{"compound": "WRhPtNi", "space_group": "I-4m2", "system": "(100) surface, 7.6 Å film", "method": "HSE", "calculated band gap [eV]": 0.0}
{"compound": "Ca₃Ag₂Al₉", "space_group": "C2/m", "system": "Sn_Al (8-fold site), 1-in-18 replacement", "method": "r²SCAN+SOC", "remark": "doubtful: it includes the strain energy of another functional's geometry", "substitutional energy [eV]": 0.1}
{"compound": "CrAsTe", "space_group": "P2₁3", "method": "GGA-PBEsol", "calculated band gap [eV]": 0.5}
{"compound": "wurtzite gallium(III) phosphide", "space_group": "P6₃mc", "system": "Se_Ga, Se doping level: 4.17%", "method": "r²SCAN", "a-axis lattice constant [Å]": 3.857, "c-axis length [Å]": 6.365, "average of the 4 shortest interatomic distances from the doping site [Å]": 2.586, "change in average atomic volume [%]": 1.206}
{"compound": "Cs3H2F", "space_group": "I4/mmm", "method": "HLE17", "calculated minimum direct band gap [eV]": 4.202}
{"compound": "antifluorite dicalcium stannide(110)", "system": "10.6 Å thick", "method": "r²SCAN", "EA [eV]": 2.8}
{"compound": "hexagonal tungsten disilicide", "system": "Cr_W, 1-in-9 replacement", "method": "HISS+SOC", "calculated largest gap near E_F [eV]": 0.509, "calculated occupied-unoccupied gap [eV]": 0.509, "experimental value": "WSi2 (hexagonal, P6222): band gap 0.4 eV (film, resistivity vs temperature)"}
{"compound": "WMoGe4", "space_group": "Cmmm", "system": "(010) surface, 12.3 Å film", "method": "GGA-PBEsol", "mean density of states in a window of roughly ±0.2 eV centred on E_F [states/eV per atom]": 0.653}
{"compound": "La₄CuZn", "space_group": "P4/mmm", "system": "neutral La_Cu, 24-atom simulation cell, with respect to the elemental phases", "method": "r²SCAN", "defect formation energy [eV]": 0.6}
{"compound": "Ag2CoAlF7", "space_group": "Imma", "system": "neutral F vacancy (next to 1 Al), 44-atom cell", "method": "r²SCAN50", "remark": "doubtful", "calculated largest gap near E_F [eV]": 3.495}
{"compound": "Cu₂PSe₄(101)", "space_group": "I4̄2m", "system": "9.7 Å thick", "method": "r²SCAN+SOC", "mean density of states in a window of roughly ±0.2 eV centred on E_F [states/eV per atom]": 0.778}
{"compound": "PdPtGe(100)", "space_group": "I4̄m2", "system": "4.0 Å thick", "method": "r²SCAN+SOC", "remark": "doubtful: it includes the strain energy of another functional's geometry", "surface energy γ [J m-2]": 1.3}
{"compound": "Ti₂Nb₂In", "system": "thin film exposing the (010) face, about 11 Å thick, orientation given in the ordered crystal's axes, with gallium in place of the outermost indium", "method": "r²SCAN", "remark": "doubtful: the cells may be in different spin or electronic states, so their differences needn't come from the stated change", "mean density of states in a window of roughly ±0.2 eV centred on E_F [states/eV per atom]": 0.914}
{"compound": "Cu₁₁Sb₃", "space_group": "Pm", "system": "Pd_Cu (site 6 of 6), 1-in-22 replacement", "method": "HSE", "mean density of states in a window of roughly ±0.4 eV centred on E_F [states/eV per atom]": 0.188}
{"compound": "MgZr₃N₄", "space_group": "I4/mmm", "system": "As_N (next to 2 Mg and 4 Zr), 1-in-20 replacement", "method": "LDA", "mean density of states in a window of roughly ±0.4 eV centred on E_F [states/eV per atom]": 0.223}
{"compound": "Sr₂Pd₃ZnGa₄", "space_group": "P4̄m2", "method": "r²SCAN", "a-axis lattice constant [Å]": 4.396, "c-axis length [Å]": 10.37, "ρ [g/cm3]": 6.950, "average nearest-neighbor distance ⟨d_NN⟩ [Å]": 2.719, "mean Ga–neighbor distance (4 nearest neighbors) [Å]": 2.560}
{"compound": "Sb₂SeTe₂", "space_group": "P2₁/m", "method": "HSE12s", "calculated minimum direct band gap [eV]": 0.568, "experimental value": "Sb2SeTe2 (R-3m): band gap 0.34 eV (296 K, optical transmission)"}
{"compound": "Nb2RuAl3", "space_group": "P63/mmc", "method": "r²SCAN", "formation energy [eV atom⁻¹]": -0.5}
{"compound": "HgTl4S2", "space_group": "P-1", "system": "(100) surface, 7.8 Å film", "method": "HISS+SOC", "calculated band gap [eV]": 1.5}
{"compound": "MnIr₂Ni₆(001)", "space_group": "P1̄", "system": "5.4 Å thick", "method": "r²SCAN", "remark": "not the ground state", "mean density of states in a window of roughly ±0.2 eV centred on E_F [states/eV per atom]": 0.820, "spin polarization P close to the Fermi level [%]": -28.55, "largest on-site spin moment [Bohr magnetons]": 3.505}
{"compound": "Ca2Ir2Al3", "space_group": "C2/m", "method": "HSE", "remark": "doubtful: it includes the strain energy of another functional's geometry", "formation energy [eV atom⁻¹]": -0.8}
{"compound": "Hf₂ZrSnS₈", "space_group": "C2/m", "system": "nanosheet, 2 ML", "method": "r²SCAN+D3(BJ)-ATM+SOC", "calculated band gap [eV]": 1.2}
{"compound": "Na2UTe2O10", "space_group": "C2/m", "system": "neutral Na interstitial, 30-atom cell", "method": "GGA-PBEsol", "maximum host-atom displacement [Å]": 0.528}
{"compound": "LiTlCl₄", "space_group": "C2/m", "method": "rVV10", "lowest optical-branch frequency at the BZ center (negative for an imaginary mode) [cm^-1]": 67.30}